Calculated properties

Sr6Si2NH [C2/m] by HSE06 -> theoretical lowest direct bandgap 0.99 eV
orthorhombic N1 Si1 [Cmc21, orthorhombic] by HSE06 -> theoretical lowest direct bandgap 3.29 eV
rhombohedral Ba1 O3 Pb2 [R-3m, rhombohedral] by HSE06 -> theoretical lowest direct bandgap 2.28 eV, theoretical SOC-corrected band gap 1.66 eV
orthorhombic Cs2 Li1 O4 V1 [Pmn21, orthorhombic] by r2SCAN -> theoretical lowest direct bandgap 4.31 eV
rhombohedral Sb1 Te1 Y1 Zn1 [R3m, rhombohedral] by HSE06 -> theoretical lowest direct bandgap 1.15 eV
hexagonal Cs1 Ho1 S2 [P63/mmc, hexagonal] by HSE06 (remark: 4f levels left out) -> theoretical lowest direct bandgap 3.68 eV
ZrSiO4 [I41/amd] by HSE06 -> theoretical lowest direct bandgap 6.79 eV
rhombohedral Cl6 Li1 Tl2 Y1 [R-3, rhombohedral] by HSE06 -> theoretical lowest direct bandgap 5.30 eV
trigonal C1 I2 La2 [P-3m1, trigonal] by r²SCAN+D4 -> theoretical lowest direct bandgap 0.55 eV
tetragonal La2 Pb1 S4 [I-42d, tetragonal] by HSE06 -> theoretical lowest direct bandgap 3.07 eV, calculated density 6.02 g cm⁻³, decomposition energy (negative if stable) 17 meV atom⁻¹
orthorhombic Na2 O1 Sn1 Te1 [Immm, orthorhombic] by optB86b-vdW -> theoretical lowest direct bandgap 0.19 eV
trigonal C1 Cl2 Mo2 [P-3m1, trigonal] by HSE06 -> theoretical lowest direct bandgap 0.70 eV
orthorhombic Al1 P1 S4 [P222, orthorhombic] by HSE06 -> theoretical lowest direct bandgap 3.86 eV
monoclinic Ca1 Na2 O4 [C2/m, monoclinic] by HSE06 -> theoretical lowest direct bandgap 4.46 eV
tetragonal Cs1 O6 Te1 V1 [P41, tetragonal] by r2SCAN -> theoretical lowest direct bandgap 2.16 eV
CdAlSbSe [Pmn21] by HSE06 -> theoretical lowest direct bandgap 1.48 eV
MgZrO3 [R3c] by HSE06 -> theoretical lowest direct bandgap 6.46 eV
orthorhombic Li2 O5 Si2 [Ccc2, orthorhombic] by HSE06 -> theoretical lowest direct bandgap 7.28 eV
orthorhombic I2 Nb2 S1 Te1 [Imm2, orthorhombic] by r²SCAN+rVV10 -> theoretical lowest direct bandgap 0.34 eV
monoclinic F1 O2 Ta1 [Cc, monoclinic] by HSE06 -> theoretical lowest direct bandgap 4.32 eV [measured: F1 O2 Ta1 (perovskite-type with empty A site, Pm-3m): band gap 4.1 eV (powder, diffuse reflectance)]
trigonal Cl1 Ga1 S1 Si6 [P3m1, trigonal] by vdW-DF-cx -> theoretical lowest direct bandgap 0.96 eV
orthorhombic K2 Te3 [Immm, orthorhombic] by HSE06 -> theoretical lowest direct bandgap 1.31 eV
orthorhombic Ge1 Mg1 O4 Pb1 [Pnma, orthorhombic] by HSE06 -> theoretical lowest direct bandgap 4.20 eV, theoretical SOC-corrected band gap 3.91 eV
trigonal Nd2 O6 U1 [P-3m1, trigonal] by HSE06 (remark: 4f levels left out) -> theoretical lowest direct bandgap 3.48 eV